Calculated properties

According to r2SCAN, hexagonal Mo₂Ga₂C in P6₃/mmc has a calculated band gap of 0.00 eV. Experiment gives Mo2Ga2C (P63/mmc) a band gap of 0 eV (metallic, no gap). At the r2SCAN level, GaF3 in Pm-3m shows a formation energy of -2.87 eV/atom. Measurements on GaF3 (R-3c) find a formation enthalpy of -1174.9 kJ/mol (298 K). At the r2SCAN level, Ac8Rh3Pd21 in P4/mmm shows a volume of 19.6 Å³/atom. According to r2SCAN+rVV10, a (112̄2)-oriented surface of hexagonal La₅Sn₃Se in P6₃/mcm has a work function of 3.09 eV.